Computed values

1. SrZnOTe (P2₁), substitutional In on the Zn site (InZn), on 1 of 8 sublattice sites: MS0 total spin magnetic moment of the cell 1 μ_B, maximum site-projected spin moment 0.244 μ_B
2. Be3HgZn2Te6 (P3m1), neutral Be vacancy (site 2 of 3), 36-atom cell: r²SCAN (remark: doubtful: the moment doesn't fit the electron count, so bands are partly filled on this k-mesh) calculated largest spacing between adjacent energy levels near the Fermi level 1.038 eV, calculated energy of the lowest unoccupied state relative to the highest occupied state 0.000 eV
3. Pb3SnSe4 (I4/mmm), neutral H interstitial, 32-atom cell: r²SCAN (remark: doubtful: the cells may differ in a second way, such as a distortion that only some of them made, so their differences needn't come from the stated change) maximum host-atom displacement Δr_max 0.333 angstrom
4. monoclinic lithium zirconate: HSE calculated electronic band gap 5.5 eV; vs measured: smallest direct gap 5.5 eV (powder, UV-vis diffuse reflectance)
5. ordered MoSSe₀.₅Te₀.₅ (C2/m), two-dimensional crystal, 1L: rVV10 cleaving energy 0.4 J/m2
6. RaCoO6At (P312), (11-20) surface, 5.2 Å film: r²SCAN ionisation energy 5.6 eV
7. Sc₆CuTe₂ (P-62m), neutral Sc vacancy (VSc) (11-fold site), 27-atom cell, chemical potentials of the pure elements: HSE (remark: doubtful: it includes the strain energy of another functional's geometry) energy of formation 1.8 eV
8. cesium platinum iodide (Cs₂PtI₆) (Fm-3m), substitutional Ba on the Cs site (BaCs), doped with 25% barium: r²SCAN length of lattice vector a 11.35 angstrom, average nearest-neighbor distance at the 12-coordinate dopant site 3.918 angstrom, ΔV_atom/V_atom -5.512 %